| compound | space group | system | functional | volume per atom [A^3/atom] | observed |
|---|---|---|---|---|---|
| Bi2Pt2Pd | R-3m | - | DFT (LDA) | 20.6 | - |
| GaInTe2 | I4/mcm | uniaxially strained by -1% along [100] | DFT (r2SCAN) | 30.5 | - |
| PbGe9 | I-4m2 | - | DFT (r2SCAN) | 24.5 | - |
| WHf | Fd-3m | - | DFT (r2SCAN) | 18.1 | - |
| VCu2Te4 | P-42m | - | SCAN+rVV10 | 27.0 | - |
| In3AuBa2 | Cm | under an applied pressure of 4 GPa | DFT (LDA) | 26.5 | - |
| manganese distannide (MnSn2) | I4/mcm | - | DFT (LDA) | 18.3 | volume 19.94 Å³/atom (157 K, diffraction) |
| InAg5 | P-62m | - | hybrid DFT (HSE06) | 18.3 | - |